First-principles data

Fe5Pt4Ni (space group P4/mmm)
functional: EAM (force field)
volume: 12.5 Å^3/atom

wakefieldite (YVO4)
functional: HSE
volume: 13.3 Å^3/atom
experiment: volume = 13.28 Å³/atom (diffraction)

LiSe (space group Cmce)
functional: GGA-PBEsol
remark: doubtful: it relaxed to a cell whose proportions differ from the given one's by over 8%
volume: 18.2 Å^3/atom

Ti6RuTeSe (space group P-6)
functional: PET-OMat-S (machine-learned potential)
volume: 17.1 Å^3/atom

NiCuAl4 (space group P3m1), (10-10) biaxial strain, ε = -2%
functional: GGA-PBEsol
volume: 13.6 Å^3/atom

Co5Ga3 (space group Cmmm)
functional: GGA-PBEsol
volume: 11.2 Å^3/atom

CuInSn (space group P42/mmc)
functional: GGA-PBEsol
volume: 20.9 Å^3/atom

CaFe2B2 (space group I4/mmm), at a pressure of 2 GPa
functional: MS0
volume: 13.0 Å^3/atom